DFT results

At the DFT-PBEsol level, Lu2NbVO8 [C2] shows a median optical excitation energy of 7.016 eV. According to DFT-r2SCAN, Ruddlesden-Popper Ba$_{4}$Zr$_{3}$S$_{10}$ [I4/mmm] ([110] axis strained uniaxially by +1.5%) has an E(ε) − E(0) of 1.600 meV/atom and a stress along the uniaxial loading direction (positive for tension) of 1.287 GPa. At the HISS level, Ag2NiGeSe4 [I-4] (spins ferromagnetic) (remark: doubtful) shows a V/N of 24.5 Å³/atom. At the DFT-r2SCAN level, intermetallic SrAu$_{5}$Zn [I-4m2] (under 2.5 GPa) shows a V/N of 19.2 Å³/atom. According to SG4, thiourea (CH$_{4}$N$_{2}$S) [Pnma] (under 2 GPa) (remark: doubtful) has a hole effective mass (harmonic mean over directions) of 1.111 mₑ. According to optB88-vdW, intermetallic KBaHgBi [F-43m] has a V/N of 38.0 Å³/atom. According to DFT-PBEsol, the nickel silver antimonide Ni$_{5}$Ag$_{2}$Sb [I4/mmm] has a ΔE$_{f}$ of 0.02 eV atom⁻¹. According to DFT-PBEsol, the indium tungsten oxide In$_{6}$WO$_{12}$ [R-3] ((10-10)-plane biaxial strain: +2.4%) has an E(ε) − E(0) of 9.533 meV/atom and a mean in-plane normal stress in the tension-positive convention of 5.058 GPa. According to rev-vdW-DF2, Cu2As2SeS [Pc] has a V/N of 17.7 Å³/atom. At the mBEEF level, TaWTi3C5 [R3m] shows a mean density of states in a window of roughly ±0.2 eV centred on E$_{F}$ of 0.292 states/eV per atom. At the HSE12 level, CrFCl2 [Immm] shows a calculated band gap of 4.01 eV. According to PBEsol+DMFT, the cadmium manganese oxide Cd$_{2}$MnO$_{3}$ [P-3m1] has a max. long-lived d moment (PM state) of 4.847 Bohr magnetons and a largest instantaneous d-electron local moment of 4.862 Bohr magnetons. According to DFT-HSE06, LuInH$_{4}$F$_{2}$ [I4/mmm] (remark: doubtful) has a hole effective mass (harmonic mean over directions) of 0.501 mₑ. At the MS2 level, double perovskite Ba$_{2}$MnMoO$_{6}$ [Fm-3m] shows a magnetic moment per atom of 0.50 μB per atom. At the SevenNet-l3i5 (machine-learned potential) level, the tin lead oxide Sn$_{3}$Pb$_{5}$O$_{8}$ [I4mm] shows a min. optical phonon freq. at Γ (imag. as negative) of 45.36 cm⁻¹. At the optB88-vdW level, CaYSeS [P4mm] shows a V/N of 23.3 Å³/atom. According to DFT-r2SCAN, cubic KZnF$_{3}$ ((110)-plane biaxial strain: +1.2%) has an electron effective mass m* of 0.46 mₑ. According to PET-OMat-S (machine-learned potential), intermetallic Sc$_{3}$Sn [Pm-3m] has a polycrystalline longitudinal sound velocity of 4.845 km s⁻¹, a speed of sound (shear waves, polycrystal) of 2.769 km s⁻¹ and a θ$_{D}$^el of 322.1 K. According to DFT-r2SCAN, RuNiAg5Al [Pmm2] has a ΔE$_{f}$ of 0.20 eV atom⁻¹. According to DFT (LDA), intermetallic WNi$_{7}$ [Fm-3m] ([111] axis strained uniaxially by +0.8%) has a mean density of states in a window of roughly ±0.2 eV centred on E$_{F}$ of 1.137 states/eV per atom. At the SevenNet-l3i5 (machine-learned potential) level, K$_{6}$AsBi [P-6m2] shows a V/N of 42.9 Å³/atom. At the DFT-HSE06 level, the sodium osmium chloride Na$_{2}$OsCl$_{6}$ [R-3] shows a magnetic moment per atom of 0.22 μB per atom. At the DFT-HSE06 level, Ag4CdHgSn2S4Se4 [P1] shows a V/N of 26.5 Å³/atom. According to PET-OMat-S (machine-learned potential), the hafnium cobalt silicide Hf$_{2}$Co$_{3}$Si$_{4}$ [P-3m1] has a single-crystal elastic constant C44 of 44.03 GPa, a Poisson's ratio (Hill) of 0.369, a polycrystalline longitudinal sound velocity of 4.960 km s⁻¹, a speed of sound (shear waves, polycrystal) of 2.262 km s⁻¹ and a θ$_{D}$^el of 306.7 K. At the DFT-PBEsol level, the gadolinium yttrium scandium oxide GdY$_{3}$Sc$_{4}$O$_{12}$ [Pm] shows a magnetic moment per atom of 0.35 μB per atom. At the DFT-r2SCAN level, ordered In$_{0.2}$Al$_{0.8}$N [Imm2] shows a V/N of 11.3 Å³/atom. At the SCAN level, the zirconium aluminum molybdenum nitride ZrAlMoN$_{3}$ [I4mm] shows a mean density of states in a window of roughly ±0.2 eV centred on E$_{F}$ of 0.438 states/eV per atom. At the AM05 level, Y5Ge2O12 [C2/m] (remark: doubtful: it includes the strain energy of another functional's geometry) shows a ΔE$_{f}$ of -2.95 eV atom⁻¹. According to DFT-HSE06, β-SnS ((010)-plane biaxial strain: +2%) has a calculated minimum direct band gap of 1.259 eV and a hole effective mass (harmonic mean over directions) of 0.153 mₑ. In the lab, unstrained SnS (orthorhombic layered, Pnma) shows a smallest direct gap of 1.33 eV (single crystal, 300 K, spectroscopic ellipsometry). In the lab, unstrained SnS (orthorhombic, Pnma) shows a hole mass of 0.95 m_e (density-of-states). At the WC level, Al$_{5}$N$_{2}$As$_{2}$Sb [Cm] shows a mean density of states in a window of roughly ±0.2 eV centred on E$_{F}$ of 0.127 states/eV per atom. According to rev-vdW-DF2, SnIBr$_{2}$ [C2/m] ((001)-plane biaxial strain: -1%) has a V/N of 41.7 Å³/atom. According to DFT-HSE06, intermetallic YHgPb [P6$_{3}$mc] has a calculated band gap of 0.00 eV.